DFT results

rVV10 predicts that AlBNSb (P3m1, No. 156) has a volumetric mass density of 4.492 g/cm3, a mean nearest-neighbour (NN) spacing of 2.029 Å, a unit cell dimension a of 3.191 Å, a c lattice constant of 14.55 Å and a ⟨d⟩ from the Sb site to its 3 NNs of 2.562 Å.

PET-OMAD-S (machine-learned potential) gives W2MoO9 (Cmmm) (-1% biaxial strain in the (010) plane) a volume of 14.8 Å3/atom.

TASK gives Ge2As2Te5 (P-3m1) (at 3 GPa) a calculated band gap of 0.00 eV.

GW (G0W0@PBE) gives ordered Sc0.25In0.5Ga0.25N (P3m1, No. 156) (P = 2.5 GPa) a calculated band gap of 1.46 eV.

DFT (LDA) gives NiPt (P-6m2, No. 187) a density of states at the Fermi energy of 1.771 states/eV per atom, a spin polarization near the Fermi level of -75.11 % and a maximum spin magnetic moment on a single atom of 0.728 Bohr magnetons. When Ni0.5Pt0.5 (alloy, Fm-3m) is measured, the ordered moment is 0.28 μB (for Ni, magnetic diffuse neutron scattering).

MACE-MPA-0 (machine-learned potential) gives Hf2Mo2CN (Cmmm, No. 65) an E_f of -0.70 eV/atom.

PET-OMat-S (machine-learned potential) gives LaNi2Ge2 (I4/mmm) (+1% uniaxial strain along [001], other dimensions held) (remark: without LO-TO splitting) a highest phonon wavenumber at q = 0 (without LO–TO splitting) of 230 1/cm.

DFT-PBEsol gives CoNiSi (P6_3/mmc, No. 194) (fixed PdNiSi cell) a mean nearest-neighbour (NN) spacing of 2.410 Å and a ⟨d⟩ from the Co site to its 14 NNs of 2.661 Å.

DFT (LDA) gives CsBa2PI2 (P-6m2, No. 187) (remark: without LO-TO splitting) a highest phonon wavenumber at q = 0 (without LO–TO splitting) of 228 1/cm.

DFT-r2SCAN gives Cu3Ti4O12 (Im-3, No. 204) (fixed Cu3Sn4O12 cell) an average DOS within approximately ±0.4 eV of the Fermi level of 0.331 states/eV per atom.

revPBE gives Ni3Cu5 (P2/m, No. 10) (biaxial ε∥ = -1.5%, (010) plane) a volume of 11.6 Å3/atom.

DFT-PBE predicts that GeSiCSn (Pmm2, No. 25) has a calculated band gap of 0.00 eV.